First-principles data

LAK run on GaNiZr4 (P4/mcc), at 6 GPa finished: volume = 19.4 Å^3/atom
PBEsol run on titanium(II) selenide (P6_3/mmc) finished: volume = 16.5 Å^3/atom; vs observed: volume 17.06 Å³/atom (diffraction)
HSE12s run on Au7Co (I4/mmm) finished: volume = 17.2 Å^3/atom
r2SCAN run on Co2Ru2NbTa (Imm2) finished: volume = 13.9 Å^3/atom
r2SCAN run on In3Al4AsBi6 (R3m), +1.6% uniaxial strain along [0001] finished: volume = 33.7 Å^3/atom
GFN1-xTB (tight binding) run on Ge3SiC4 (Pm) (remark: doubtful: it relaxed to a cell whose proportions differ from the given one's by over 8%) finished: volume = 12.7 Å^3/atom
MS-PBEl run on Mg2CuAl (P63/mmc) finished: volume = 17.7 Å^3/atom
GAM run on Pb4As2O (I4mm) finished: volume = 29.2 Å^3/atom
rVV10 run on C14H10Br4FeS9 (P-1) finished: volume = 15.7 Å^3/atom; vs observed: volume 16.32 Å³/atom (296 K, diffraction)
PBEsol run on hexagonal hafnium diboride, +1% uniaxial strain along [0001] finished: volume = 9.8 Å^3/atom; vs observed: unstrained HfB2 (P6/mmm): volume 9.90 Å³/atom (diffraction)
MACE-MPA-0 (machine-learned potential) run on Fe4As3PSe4 (P-1), P-1 order with 40% unlike pairs finished: volume = 15.4 Å^3/atom
LDA run on germanium monoselenide (P6_3/mmc), +2.4% biaxial strain in the (10-10) plane finished: volume = 21.7 Å^3/atom; vs observed: unstrained GeSe (Pnma): volume 22.57 Å³/atom (diffraction)